Calculated properties

Compound  Space group  Case  measured  Theory  V/N [Å^3/atom]
trigonal ordered HgS₀.₅Se₀.₅  P3m1  -  -  DFT-LDA  26.6
trigonal Al₂CGeMg  P3m1  at 6 GPa  -  GGA-PBE  14.7
monoclinic ordered SnS₀.₅Te₀.₅  Cm  -2% uniaxial strain along [100]  -  PW91  28.9
Ca6SiGeN2  Fm-3m  -  -  DFT-LDA  20.7
orthorhombic Ge₂HfO₆Zr  Pmm2  -  -  MACE-MPA-0 (machine-learned potential)  14.4
21R-CSi  -  -1.6% biaxial strain in the (0001) plane  unstrained CSi (P3m1): volume = 10.35 Å³/atom (diffraction)  Tersoff (force field)  10.1
4H-SeZn  -  -  SeZn (F-43m): volume = 22.55 Å³/atom (diffraction)  PET-OMAD-S (machine-learned potential)  22.4
trigonal S₂Se₈Sn₃V₂  P3m1  -  -  PBE+D3(BJ)  22.5
MoSiC2  P-4m2  -  -  GGA-PBEsol  11.6
trigonal ordered AlP₀.₂₅As₀.₇₅  P3m1  -  -  GGA-PBE  22.8
tetragonal C₅PbSi₄  I-4  -  -  PBE+D3(BJ)  11.5
triclinic Li₃Mn₂Ni₂O₈  P-1  -  -  PBE+U  9.5